Computed values

Compound & Symmetry & Case & measured & Method & Mean atomic volume [Å3/atom] \\
\hline
RbNiPbO4 & Pnma & - & - & PBE+U & 17.7 \\
ScAlSi2O7 & C2 & - & - & DFT (PBEsol) & 10.5 \\
ordered Mo0.5W0.5B4 & C2/m & ε_[001] = +2.4%, uniaxial & - & PET-MAD-S 1.6 (machine-learned potential) & 8.6 \\
CdHgZnTe3 & P3m1 & ε_biax = -3.6% in the (0001) plane & - & r2SCAN meta-GGA & 31.6 \\
Eu3BiSb5 & P21/m & - & - & PBE+U & 31.1 \\
YGa3Te4 & I422 & - & - & DFT (PBE) & 27.1 \\
CsMnSb & P4/nmm & - & - & PBE+U & 36.7 \\
ordered PbS0.5Se0.5 & R-3m & - & - & DFT (PBEsol) & 27.0 \\
ordered Ge0.5Si0.5O2 & Cmmm & ε_biax = -1.5% in the (001) plane & - & DFT (PBE) & 8.7 \\
Ba2ZrTiO6 & P4/mmm & ε_[001] = +2%, uniaxial & - & r2SCAN+rVV10 & 13.9 \\
ordered AlAs0.8Sb0.2 & I-4m2 & ε_biax = -0.5% in the (001) plane & - & PBE+D3(BJ) & 23.9 \\
ordered Sn0.25Si0.75O2 & Pmmm & ε_biax = +1% in the (001) plane & - & DFT (PBEsol) & 9.1 \\
CaCdZnS3 & P3m1 & ε_biax = +1% in the (0001) plane & - & DFT (PBE) & 26.0 \\
Si5CGe4 & I-4m2 & -1% biaxial strain in the (001) plane & - & PET-OMAD-S (machine-learned potential) & 18.3 \\
pre-perovskite PbTiO3 & I4/m & +0.75% biaxial strain in the (001) plane & unstrained PbTiO3 (I4/m): volume = 14.65 Å³/atom (293 K, diffraction) & DFT (PBE) & 15.4 \\
HfSn3O8 & P2/m & ε_biax = +2.4% in the (001) plane & - & DFT (PBE) & 13.0 \\